DFT results

G0W0 with spin-orbit coupling run on HfSr₂Li₂Se₅ (C2/m, No. 12) finished: calculated band gap = 2.05 eV
r2SCAN+rVV10 run on InY₅Te₄ (I4/m, No. 87), (001)-oriented surface finished: work function = 3.26 eV
hybrid DFT (HSE06) run on PtCa₃N (Pnma, No. 62) finished: calculated band gap = 0.00 eV
TASK run on Al₃CuAs₂Se₂ (P4̄m2, No. 115) finished: calculated band gap = 1.85 eV
DFT (r2SCAN) run on Ru₆Bi₄O₁₉ (P1, No. 1) finished: shear modulus = 48 GPa, Young's modulus = 121 GPa
DFT (r2SCAN) run on Sc₂₃HoBa₂₄O₆₀ (Pm, No. 6) finished: density = 5.33 g/cm³, energy above competing phases = 21 meV/atom
DFT (r2SCAN) run on TiRuAs (Ima2) (remark: the magnetic order is undecided) finished: net magnetic moment = 0.10 μB per atom
DFT (r2SCAN) run on Ba2Zr2O5 (P4/mmm) finished: formation energy = -3.23 eV per atom
DFT (PBEsol) run on NiHf₆Sb₂ (P6̄2m, No. 189) finished: calculated band gap = 0.00 eV
DFT (r2SCAN) run on Hf₃SbN (Cmcm, No. 63) finished: volume = 17.5 Å³ per atom
DFT (PBEsol) run on Sc₃Si₅ (P6̄2m, No. 189), isolated Cu impurity finished: heat of solution of Cu = -0.21 eV, heat of solution of Cu at saturation = 0.28 eV, change of volume by one atom of Cu = 2.2 Å³
DFT (r2SCAN) run on TaSbO4 (Pnna) finished: bulk modulus = 101 GPa
r2SCAN+U run on WZrO₄ (I4₁/amd, No. 141) finished: calculated band gap = 2.74 eV
DFT (r2SCAN) run on Zn₄SeS₃ (R3m, No. 160) finished: mean electron effective mass = 0.19 electron masses
DFT (r2SCAN) run on Zn₂RhCa (Cmcm, No. 63) finished: volume = 18.8 Å³ per atom
r2SCAN+rVV10 run on NbAgRb₂Se₄ (Fddd, No. 70) finished: calculated least direct gap = 2.07 eV
G0W0 with spin-orbit coupling run on Sb₂Se₂S (R3̄m, No. 166) finished: calculated band gap = 0.25 eV [experimental value: Sb2Se2S (alloy, Pnma): band gap 1.25 eV (nanostructure, optical absorption)]
r2SCAN+rVV10 run on NaCuMgTe2 (P2/m) finished: formation energy = -0.75 eV per atom
DFT (r2SCAN) run on Ir₃Ba₄O₁₀ (P2₁/c, No. 14) (remark: the magnetic order is undecided) finished: net magnetic moment = 0.06 μB per atom
the study of adsorption in HSE06 (starting from r2SCAN's structures) run on GaNbTi₂ (Cmcm, No. 63), (001)-oriented surface finished: adsorption energy of O by HSE06 = -3.201 eV
DFT (r2SCAN) run on AuCu3-type UGe₃ finished: net magnetic moment = 0.00 μB per atom
r2SCAN+rVV10 run on Nb5Al (Cmmm) finished: volume = 17.5 Å³ per atom
DFT (r2SCAN) run on Mo₂VO₆ (P4₂/mnm, No. 136) finished: bulk modulus = 264 GPa
hybrid DFT (HSE06) run on (N3S4)(NO3) (P21/c) finished: calculated band gap = 2.77 eV